Cs4H3F (Pm-3m) by DFT-PBEsol → speed of sound (longitudinal, polycrystalline) 2.499 km/s, aggregate shear-wave velocity VS 1.470 km/s, Debye temperature from elastic constants 157.9 K
ordered Ga0.25Al0.75N (R-3m) by PET-MAD-S 1.6 (machine-learned potential) → isotropic average of the lattice thermal conductivity tensor at 300 K 16.36 W/(m K), in-plane (⊥ c) lattice thermal conductivity at 300 K 19.12 W/(m K), c-axis component of the lattice thermal conductivity tensor at 300 K 10.85 W/(m K), direction-averaged lattice contribution to the thermal conductivity at 300 K with every element isotopically pure 16.43 W/(m K)
Ti2CuAl (P4/mmm) by EAM (force field) → elastic constant C44 50.70 GPa, Poisson's ratio (Hill) 0.355, speed of sound (longitudinal, polycrystalline) 5.067 km/s, aggregate shear-wave velocity VS 2.400 km/s, Debye temperature from elastic constants 318.9 K
brucite MgH2O2, at p = 6 GPa by PBEsol+D3(BJ) → V/N 7 Å³ per atom; vs lab value: MgH2O2 (P-3m1) at ambient pressure: volume 8.15 Å³/atom (diffraction)
RhNiAl2 (P4/mmm) by DFT (LDA) → V/N 12 Å³ per atom
zinc difluoride (P4_2/mnm), with the lattice vectors of MgF2 by DFT-PBE → calculated direct band gap 3.589 eV; vs lab value: unstrained ZnF2 (P42/mnm): band gap 7.0 eV
WZ indium(III) phosphide by PET-OMAD-S (machine-learned potential) → elastic constant C44 26.20 GPa, Poisson's ratio (Hill) 0.297, estimated Vickers hardness (empirical correlation) 4.516 GPa, speed of sound (longitudinal, polycrystalline) 4.662 km/s, aggregate shear-wave velocity VS 2.506 km/s, Debye temperature from elastic constants 283.3 K; vs lab value: InP (F-43m): Poisson's ratio 0.36, Knoop hardness 5.4 GPa, longitudinal speed of sound 4.99 km/s; InP (cubic, F-43m): Debye temperature 420 K (300 K); InP (zincblende, F-43m): transverse speed of sound 3.103 km/s (300 K, one of two shear modes)
Hf2VN3 (P-3m1) by PET-MAD-S 1.6 (machine-learned potential) → lowest ω_opt(Γ) (< 0 if imaginary) 99.61 cm^-1
aluminum (Fm-3m) by DFT-r2SCAN → density of states within about 0.2 eV of the Fermi energy 0.349 states/eV per atom, Fermi velocity averaged over the Fermi surface 15.44 10⁵ m/s
anti-CdI2-type tantalum hemicarbide, at p = 6 GPa by rev-vdW-DF2 (remark: doubtful) → Fermi velocity averaged over the Fermi surface 4.268 10⁵ m/s
TaAg3 (Pm-3m) by TPSS → density of states within about 0.2 eV of the Fermi energy 1.768 states/eV per atom, Fermi velocity averaged over the Fermi surface 2.213 10⁵ m/s
fluorite-type AuGa2, under uniaxial strain of -1.2% in the [001] direction by DFT-r2SCAN → ρλ perpendicular to the c-axis 10.45 10⁻¹⁶ Ω m², c-axis resistivity–mean free path product 11.19 10⁻¹⁶ Ω m², strain energy 0.088 meV per atom, applied uniaxial stress (σ > 0 for tension) -0.266 GPa
2H-LiNbS2, under uniaxial strain of -1% in the [0001] direction by DFT-HSE06 → calculated band gap 1.1 eV
ordered Ga0.5Al0.5P (P-4m2), +1.2% isotropic strain within the (110) plane by DFT-PBEsol (remark: doubtful) → strain along the (110) plane normal -1.179 %
IrCuIn2 (P4/mmm) by DFT-PBEsol → V/N 17 Å³ per atom
rock-salt lead(II) selenide (Fm-3m), at p = 4 GPa by PET-OMAD-S (machine-learned potential) → V/N 26 Å³ per atom; vs lab value: PbSe (Fm-3m) at ambient pressure: volume 28.67 Å³/atom (298 K, diffraction)